EuGa2 (Imma): theory against experiment

Volume. Calculations give 21.87 Å³/atom with DFT (r2SCAN) and 22.34 Å³/atom with DFT (PBE). Measurements give 22.42 Å³/atom (diffraction) and 22.55 Å³/atom (293 K, diffraction).